Calculated properties

[r2SCAN+rVV10] CdCl2-type cobalt chloride: volume = 20.4 Å³ per atom; vs experimental value: volume 21.09 Å³/atom (diffraction)